[an optimally tuned hybrid with spin-orbit coupling] CsAsSe₂ (Cm): computed band gap = 3.22 eV
[HSE06] copper thiophosphate (Pmn2₁): computed band gap = 2.48 eV
[r²SCAN] Pt-Cd-In compound PtCdIn (R3̄m): computed band gap = 0.00 eV
[DD-r2SCANH with spin-orbit coupling] CsIF (I4/mmm): computed band gap = 4.00 eV
[r²SCAN] barium monoxide (P6₃/mmc): computed band gap = 2.53 eV; vs lab value: BaO (phase not stated): band gap 3.98 eV (2 K, direct, at X)
[HSE06] NaPbF3 (R3c): computed band gap = 5.74 eV
[HSE06] NaNbN2 (R-3m): computed band gap = 1.97 eV
[r²SCAN] Sr-Mg-Tl compound SrMgTl₂ (Fm3̄m): computed band gap = 0.00 eV
[r²SCAN] magnesium manganese antimonide MgMn₂Sb₂ (P3̄m1): computed band gap = 0.73 eV
[r²SCAN] Cs2PdHgH6 (I4/mmm): computed band gap = 2.36 eV
[r2SCAN+rVV10] Cs2CeCl6 (Fm-3m): computed band gap = 1.97 eV
[r2SCAN+rVV10] wurtz-stannite Li₂CdGeS₄: computed band gap = 2.83 eV; vs lab value: band gap 3.15 eV
[HSE06] Pb₂OClF (Cmme): computed band gap = 3.56 eV
[r²SCAN] Ca3FeAs3 (Pnma): computed band gap = 0.70 eV
[r2SCAN+rVV10] Cd2SeI2 (R-3m): computed band gap = 1.43 eV
[HSE06 with spin-orbit coupling] magnesium indium tin arsenide MgIn₂SnAs₄ (I4̄2m): computed band gap = 0.80 eV
[HSE06] ordered Cs₀.₅Rb₀.₅PbF₃ (R3): computed band gap = 5.00 eV
[HSE06] gold niobium telluride Au₃NbTe₄ (P4̄3m): computed band gap = 1.61 eV
[r2SCAN+rVV10] zirconium silicon telluride (I4/mmm): computed band gap = 0.00 eV
[HSE06] sodium tin chloride Na₃Sn₂Cl₇ (P1): computed band gap = 3.98 eV
[r2SCAN+rVV10] silver indium telluride AgIn₅Te₈ (P4̄2m): computed band gap = 0.74 eV; vs lab value: band gap 1.11 eV (optical)
[HSE06] cesium copper scandium chloride Cs₂CuScCl₆ (Fm3̄m): computed band gap = 3.74 eV
[r²SCAN] magnesium hafnium selenide MgHf₄Se₈ (R3̄m): computed band gap = 0.00 eV
[HSE06] bismuth oxide bromide (Pnma): computed band gap = 3.62 eV; vs lab value: BiOBr (tetragonal matlockite, P4/nmm): optical gap 2.64 eV
[HSE06] potassium sodium zinc phosphide K₂NaZn₃P₃ (P6̄2m): computed band gap = 1.54 eV
[evGW0] strontium magnesium arsenide SrMg₂As₂ (I4/mmm): computed band gap = 1.35 eV
[r²SCAN] La₂GeMoO₈ (I4̄): computed band gap = 2.85 eV
[r2SCAN+rVV10] magnesium ruthenium rhodium antimonide MgRuRhSb (P4/nmm): computed band gap = 0.00 eV
[HSE06] samarium oxybromide (R3̄m) (remark: 4f levels left out): computed band gap = 4.76 eV
[r²SCAN] Ba-Au-In compound BaAu₂In₂ (Pnma): computed band gap = 0.00 eV
[HSE06] BiSbO₂I₂ (Cm): computed band gap = 2.23 eV
[HSE06] Cs-Ni-Bi compound Cs₂NiBi₂ (Cmcm): computed band gap = 0.92 eV